DFT results

formula & symmetry & system & theory & remark & result & experiment \\
\hline
AlB$_{3}$N$_{4}$ & Imm2 & external pressure of 3 GPa & GFN1-xTB (tight binding) & - & average volume per atom 10 A^3/atom & - \\
TiO$_{2}$-II & - & - & GFN1-xTB (tight binding) & - & average volume per atom 9 A^3/atom & TiO2 (P42/mnm): volume 10.41 Å³/atom (diffraction) \\
TiTa$_{2}$NbCo$_{8}$ & R3m & - & RPBE & - & density of states within about 0.4 eV of the Fermi energy 1.409 states/eV per atom; spin polarization around the Fermi energy -6.88 %; maximum local spin moment 0.232 μB & - \\
LiAsSe2 & C2/m & - & PET-OMAD-S (machine-learned potential) & - & bulk modulus K 28 GPa & - \\
Sn4S5Se3 & Cm & -1.5% biaxial strain in the (001) plane & DFT-PBEsol & - & directionally averaged hole effective mass (harmonic mean) 0.566 mₑ; E(ε) − E(0) 3.348 meV per atom; mean in-plane stress σ$_{∥}$ (positive = tensile) -1.462 GPa & - \\
Cd$_{8}$S$_{2}$Se$_{3}$Te$_{3}$ & Pmm2 & - & SevenNet-l3i5 (machine-learned potential) & without LO-TO splitting & highest phonon wavenumber at q = 0 (without LO–TO splitting) 256 cm^-1 & - \\
Mo$_{4}$GaSe$_{8}$ & F$\bar{4}$3m & (001) in-plane biaxial strain of -1.6% & DFT-PBE & doubtful: the smearing may have much effect on the result & spin polarization around the Fermi energy -28.25 %; maximum local spin moment 0.228 μB & - \\
Sr$_{2}$TiNbO$_{6}$ & P4/mmm & (001) in-plane biaxial strain of +1% & DFT-PBEsol & - & density of states within about 0.2 eV of the Fermi energy 0.200 states/eV per atom; E(ε) − E(0) 2.898 meV per atom; mean in-plane stress σ$_{∥}$ (positive = tensile) 3.893 GPa & - \\
Ge7Si & R3 & +0.75% shear strain between [0001] and [1-100] & DFT (LDA) & - & average nearest-neighbor distance 2.416 Å; shortest Ge nearest-neighbour distance 2.376 Å; maximum distance from Ge to its first-shell neighbors 2.484 Å & - \\
MnGeS$_{2}$ & C2/m & - & PET-OMat-S (machine-learned potential) & - & bulk modulus K 62 GPa & - \\
Sn2GeSi5 & P-42m & - & DFT-PBEsol & - & formation enthalpy 0.1 eV/atom & - \\
ordered GaP$_{0.5}$As$_{0.5}$ & Cm & +0.8% [001] uniaxial strain & DFT-PBEsol & - & directionally averaged hole effective mass (harmonic mean) 0.169 mₑ; E(ε) − E(0) 0.402 meV per atom; uniaxial stress (tension positive) 0.839 GPa & - \\
MoSSe & - & isolated sheet & PW91 & doubtful & electron affinity (EA) 4.5 eV & - \\
KLaHfRuO$_{6}$ & F$\bar{4}$3m & - & MACE-MPA-0 (machine-learned potential) & - & formation enthalpy -2.6 eV/atom & - \\
HgAl$_{2}$Te$_{4}$ & I$\bar{4}$ & external pressure of 2 GPa & TPSS & - & theoretical smallest direct gap 1.396 eV & - \\
In$_{3}$GaP$_{2}$As$_{2}$ & Cm & (001) in-plane biaxial strain of +3% & DFT-PBEsol & - & E(ε) − E(0) 13.63 meV per atom; mean in-plane stress σ$_{∥}$ (positive = tensile) 2.917 GPa & - \\